Computed values

When SnGe3 [R3m] (+1% biaxial strain in the (0001) plane) is calculated with PBEsol+D3, the DOS within ~0.2 eV of EF is 0.071 states/eV per atom.
When Sn4Si3C [P3m1] (+2.25% biaxial strain in the (0001) plane, other dimensions held) is calculated with MACE-MPA-0 (machine-learned potential), the energy difference ΔE with respect to the unstrained lattice is 10.66 meV atom⁻¹ and the mean in-plane normal stress in the tension-positive convention is 2.925 GPa.
When BaNbNO2 [P4mm] is calculated with DFT-r2SCAN, the a-axis lattice constant is 4.053 Å, the c-axis length is 4.453 Å, the ρ is 6.272 g/cm³ and the mean nearest-neighbor separation is 2.105 Å.
We ran TM on tantalum diboride [Pmmn] and found that its ΔHf is -0.34 eV/atom. In the lab, TaB2 (hexagonal, P6/mmm) shows a formation enthalpy of -209.2 kJ/mol (298 K).
When WNi2 [Immm] is calculated with DFT-HSE06, the bulk modulus is 279 GPa.
We ran GW (G₀W₀@r²SCAN) on SrCu2SiSSe3 [P1] and found that its calculated Eg is 2.02 eV.
When delafossite copper gallium oxide (+0.8% axial strain in the [0001] direction) is calculated with DFT-PBEsol, the mean atomic volume is 11.0 Å³ per atom. In experiments on unstrained CuGaO2 (R-3m), the volume is 11.32 Å³/atom (diffraction).
When LuZnAsO [P4/nmm] is calculated with PET-MAD-S 1.6 (machine-learned potential), the softest optical mode frequency at q = 0 (negative if unstable) is 40.11 1/cm, the directionally averaged lattice thermal conductivity κL at 300 K is 3.336 W/(m K), the 300 K lattice thermal conductivity (LTC) transverse to the c axis is 4.344 W/(m K), the lattice thermal conductivity parallel to c (300 K) is 1.320 W/(m K) and the Tr(κL)/3 at 300 K with zero isotopic mass variance is 3.346 W/(m K).